Benchmark for Ba3SrSb2O9 (P-1)

Volume
- measured: 16.27 Å³/atom (298 K, diffraction)
- calculated, r2SCAN: 16.4 Å³/atom